Simulation summary

compound & space group & lab value & theory & result \\
\hline
CsGaTe$_2$ (cesium gallium telluride) & C2/c, monoclinic & volume = 38.40 Å³/atom (diffraction) & r²SCAN+rVV10 & atomic volume 38.9 A^3/atom \\
C17H21NO & P-1 & - & r²SCAN+rVV10 & energy offset between the first and second valence bands 0.02 eV \\
BaFe4Sb12 & Im-3 & - & DFT-r2SCAN & V$_{zz}$(Ba) 0.00 ×10²¹ V/m²; V$_{zz}$(Fe) 3.73 ×10²¹ V/m²; η$_Q$(Fe) 0.00; V$_{zz}$(Sb) -17.4 ×10²¹ V/m²; η$_Q$(Sb) 0.39; magnitude of the Sb quadrupole coupling constant 228 MHz \\
Pd6GeBi & P4/mmm & - & DFT-r2SCAN & ε$_2$^inter(3 eV) 13; ε$_2$^inter(5 eV) 7.4 \\
ordered Rb$_2$AuBr$_{0.5}$Cl$_{0.5}$ & P2/m, monoclinic & - & r²SCAN+rVV10 & electron effective mass perpendicular to the ab plane 0.33 mₑ; effective electron mass in the a direction 0.51 mₑ; effective electron mass in the b direction 0.52 mₑ \\
intermetallic Sr$_2$Au$_5$Ga$_3$ & P$\bar{4}$m2, tetragonal & - & DFT-r2SCAN & reflectance at a wavelength of 450 nm 54 %; reflectance at a wavelength of 550 nm 64 %; reflectance at a wavelength of 633 nm 68 %; reflectance at a wavelength of 650 nm 68 % \\
intermetallic Sr$_2$Pd$_2$Zn$_3$ & C2/m, monoclinic & - & DFT-r2SCAN & ε$_2$^inter(0.5 eV) 61; ε$_2$^inter(0.75 eV) 61; ε$_2$^inter(1 eV) 43; ε$_2$^inter(1.25 eV) 25; ε$_2$^inter(1.5 eV) 16; ε$_2$^inter(2 eV) 8.2 \\
Mg14GaSi & P-6m2 & - & DFT-r2SCAN & real permittivity ε′ at 633 nm -34; optical dielectric constant (imaginary part, 633 nm) 19 \\
La2In3Ge2 & C2/m & - & DFT-r2SCAN & ρλ product along the least favorable axis 25.3 ×10⁻¹⁶ Ω m² \\
CH$_3$KO$_4$S & P2$_1$/c, monoclinic & - & r²SCAN+rVV10 & C$_{46}$ 0.8 GPa \\
MnRuSn4 & I4/mcm & - & DFT-r2SCAN & highest spin moment in any atom-centred sphere 4.03 Bohr magnetons; mean spin splitting ⟨ΔE$_s$⟩ of the filled bands (topmost 1 eV) 0.079 eV; splitting between spin-up and spin-down bands averaged over the bottom 1 eV of empty states 0.063 eV; maximum spin polarisation of the current 0.0 %; relative energy of the lowest-lying non-altermagnetic spin structure (lowest altermagnet taken as zero) 30 meV per magnetic atom \\
ZnPtO$_3$ (zinc platinum oxide) & R$\bar{3}$, rhombohedral & - & DFT-r2SCAN & CBM effective mass 1.30 mₑ \\